formula & space group & system & theory & remark & result & experiment \\
\hline
AgCu₄Al₃ & P3m1, no. 156 & - & SevenNet-0 (machine-learned potential) & - & volume 14.2 Å³/atom & - \\
HfSnSe₄ & P3̄m1, no. 164 & selenium-site arsenic (As_Se) (next to 3 Sn), 1 out of 16 & rev-vdW-DF2 & doubtful: the moment doesn't fit the electron count, so bands are partly filled on this k-mesh & computed E_gap (HOMO-LUMO) 0.000 eV & - \\
Pd2Pt3Te & C2/m & - & PET-OMat-S (machine-learned potential) & - & formation energy per atom -0.10 eV per atom & - \\
ordered PbSnS₀.₅Se₁.₅ & P4mm, no. 99 & - & DFT (PBEsol) & - & volume 26.7 Å³/atom & - \\
YScC3N6 & Cm & - & OFR2 & - & hole effective mass (harmonic mean over directions) 1.306 m_e; excess enthalpy over a mechanical mixture of C2/m Y₂C₃N₆ and C2/m Sc₂C₃N₆ 10.02 meV atom⁻¹ & - \\
NbMo₁₅ & Pm3̄m, no. 221 & neutral boron at an interstitial site (Bᵢ), supercell of 32 atoms & DFT (r2SCAN) & - & near-Fermi-level density of states (DOS, window half-width ≈ 0.4 eV) 0.597 states/eV per atom & - \\
CsCu₃S₂ & P3̄m1, no. 164 & neutral copper antisite on the sulfur site (Cu_S), supercell of 36 atoms & DFT (PBEsol) & - & total spin moment ms of the cell 1 μB; maximum atom-resolved spin moment 0.133 μB & - \\
Ca5InSi2 & Fmmm & neutral Ca-on-In antisite, 32-atom cell, from the pure elements & DFT (r2SCAN) & - & defect formation enthalpy ΔHf 2.51 eV & - \\
Mg3Pb3P2TeO14 & P321 & F substituting for O (site 3 of 3), 1 in 28 & r2SCAN+rVV10 & - & total spin moment ms of the cell 1 μB; maximum atom-resolved spin moment 0.183 μB & - \\
NaLaRuH₆ & F4̄3m, no. 216 & - & r2SCAN+rVV10 & - & computed maximum bandgap in the neighbourhood of the Fermi energy 2.610 eV; computed E_gap (HOMO-LUMO) 2.610 eV & - \\
Ti2VN3 & P21/m & (010) surface, 5.9 Å film & DFT (r2SCAN) & doubtful: it includes the strain energy of another functional's geometry & γ_surf 2.79 J/m^2 & - \\
In3Ga2P2As3 & Cm & (010) surface, 4.1 Å film & HISS & - & electron affinity 3.41 eV & - \\
AsP & P3m1 & - & HSE06+D3(BJ) & - & computed band-gap energy 0.00 eV & AsP (alloy, Cmce): band gap 0.23 eV (FTIR absorption) \\
ordered In₀.₂Ga₀.₈P & R3m, no. 160 & (112̄0) surface, film thickness 3.9 Å & hybrid DFT (HSE06) & - & computed band-gap energy 2.53 eV & - \\
TiTa₅ & P2₁/m, no. 11 & (001) surface, film thickness 16.0 Å & PET-MAD-S 1.6 (machine-learned potential) & - & γ_surf 2.79 J/m^2 & - \\
Fr₂ZnSe₂ & Ibam, no. 72 & zinc-site mercury (Hg_Zn), 1 out of 6 & DFT (r2SCAN) & - & substitutional energy 1.09 eV & - \\